Calculated properties

| Compound | Space group | System | Functional | Remark | Highest optical phonon frequency at Γ [cm^-1] | lab value |
|---|---|---|---|---|---|---|
| In2SeS | R3m | - | optB88-vdW | without LO-TO splitting | 259 | - |
| Y$_2$O$_3$ | P$\bar{3}$m1, #164 | lattice fixed to that of La$_2$O$_3$ | GGA-PBE | without LO-TO splitting | 406 | unstrained Y2O3 (Ia-3): highest zone-centre phonon 592 cm⁻¹ (powder, Raman) |
| Al$_4$PAs$_2$Sb | Pmm2, #25 | under uniaxial strain of +2.4% in the [100] direction | GGA-PBEsol | without LO-TO splitting | 411 | - |
| ZnTiCO | R3m | +1.5% biaxial strain in the (10-10) plane | GGA-PBE | without LO-TO splitting | 723 | - |
| GeAs$_2$STe$_3$ | R3m, #160 | - | LDA | without LO-TO splitting | 234 | - |
| B2NP | P3m1 | -0.5% uniaxial strain along [1-100] | LDA | without LO-TO splitting | 1005 | - |
| wurtzite SiC | - | +2.4% equibiaxial strain in (10$\bar{1}$0) | AM05 | without LO-TO splitting | 793 | unstrained SiC (3C (zinc blende), F-43m): highest zone-centre phonon 797.5 cm⁻¹ (292 K, FTIR reflectance) |
| SbNbO$_4$ | Cmmm, #65 | at 4 GPa | GGA-PBEsol | without LO-TO splitting | 682 | - |
| Al$_2$Mo | P$\bar{3}$m1, #164 | - | RPBE | without LO-TO splitting | 397 | - |
| Sb$_2$Se$_2$Te | - | free-standing 2D crystal, biaxial in-plane strain ε = +4.5% | PET-OMAD-S (machine-learned potential) | without LO-TO splitting | 174 | - |
| LiVO$_2$ | R$\bar{3}$m, #166 | under uniaxial strain of -1% in the [0001] direction | PET-OMAD-S (machine-learned potential) | without LO-TO splitting | 616 | - |
| ordered Si$_{0.5}$Ge$_{0.5}$ | P$\bar{6}$m2, #187 | -1.5% equibiaxial strain in (10$\bar{1}$0) | LDA | without LO-TO splitting | 485 | Si0.5Ge0.5 (diamond-type random alloy, Fd-3m): highest zone-centre phonon 490 cm⁻¹ (film, 300 K, Raman scattering) |